| Compound | Symmetry | Case | Theory | Remark | Result | measured |
|---|---|---|---|---|---|---|
| NbWS4 | Cm | - | GFN1-xTB (tight binding) | - | volume per atom 16.3 Å³/atom | - |
| AlN | Fm-3m | (111) biaxial strain, ε = -1% | PBEsol | - | εs 17.0 | unstrained AlN (wurtzite, P63mc): static permittivity = 8.8 |
| Ir2Ag3Cu11 | P3m1 | - | PET-OMat-S (machine-learned potential) | - | frequency of the lowest Γ-point optical mode (negative values denote imaginary frequencies) 16.17 cm⁻¹ | - |
| TlSe-type In0.5Ga0.5Se | - | (110) biaxial strain, ε = -0.75% | r2SCAN | - | out-of-plane strain normal to (110) 0.631 % | - |
| ordered In0.5Al0.5N | R3m | - | PET-OMat-S (machine-learned potential) | - | volume per atom 13.2 Å³/atom | - |
| hexagonal BN | - | - | GW (G₀W₀@PBE) | - | calculated energy band gap 5.12 eV | band gap = 6.0 eV (hexagonal, direct) |
| trigonal Te | - | [1-100] axis strained uniaxially by -2% | PBE+D3(BJ) | - | volume per atom 31.6 Å³/atom | unstrained Te (P3121): volume = 33.99 Å³/atom (diffraction) |
| InAl2BAs4 | R3m | - | PET-MAD-S 1.6 (machine-learned potential) | without LO-TO splitting | highest phonon wavenumber at q = 0 (without LO–TO splitting) 624 cm⁻¹ | - |
| Li2Mg3As2Te | P4/mmm | - | PBEsol | - | mean density of states in a window of roughly ±0.2 eV centred on EF 0.260 states/eV per atom | - |
| ZnP4 | P4_12_12 | - | PBEsol | - | volume per atom 17.8 Å³/atom | - |
| Na | I4/mmm | - | PBEsol | doubtful | unit-cell parameter a 4.186 angstrom; lattice parameter c 4.141 angstrom | - |
| thiospinel CuTi2S4 | Fd-3m | +2% biaxial strain in the (001) plane | LDA | - | volume per atom 17.0 Å³/atom | unstrained CuTi2S4 (Fd-3m): volume = 17.89 Å³/atom (293 K, diffraction) |
| half-Heusler TiPtGe | F-43m | - | B3LYP | - | calculated energy band gap 2.15 eV | - |
| TiSiO4 | P2 | [001] axis strained uniaxially by -1.5% | PBEsol | - | volume per atom 15.7 Å³/atom | - |
| SI2 | P4_2/mnm | keeping the SeI2 lattice | r2SCAN+D3(BJ) | - | calculated minimum direct band gap 1.058 eV | - |
| In2CTe | R3m | +1% biaxial strain in the (0001) plane | PBE | - | out-of-plane strain normal to (0001) -0.497 % | - |
| ordered GeS0.5Se1.5 | P3m1 | - | LDA | - | formation energy from the elements -0.20 eV atom⁻¹ | - |
| MoAs | I41md | +1% biaxial strain in the (001) plane | PBEsol | - | volume per atom 16.0 Å³/atom | - |
| ordered Sn0.5Ge0.5O2 | I-4m2 | [001] axis strained uniaxially by -1.2% | r2SCAN | - | strain energy 1.012 meV atom⁻¹; σ_uniaxial (tensile > 0) -1.983 GPa | - |
| W2SeTe3 | P3m1 | - | PBE+D3(BJ) | - | volume per atom 23.1 Å³/atom | - |
| ordered Sr0.5Ca0.5MnO3 | Fm-3m | - | PBEsol | not the ground state | ν (Hill average) 0.258; aggregate compressional wave velocity VP 8.043 km s⁻¹; polycrystalline shear wave velocity 4.596 km s⁻¹; Debye characteristic temperature from elastic data 692.0 K | - |
| ordered CsCl0.5Br0.5 | P4/mmm | - | PET-MAD-S 1.6 (machine-learned potential) | - | volume per atom 37.8 Å³/atom | - |
| CaCdO2 | Pmma | on the lattice of CaPbO2 | LDA | doubtful | mean density of states in a window of roughly ±0.4 eV centred on EF 0.023 states/eV per atom; highest zone-center phonon frequency of the computed cell 328.6 cm⁻¹ | - |
| Zr3Se2S4 | P-1 | (001) biaxial strain, ε = +1% | PBE+D3(BJ) | - | calculated minimum direct band gap 1.087 eV | - |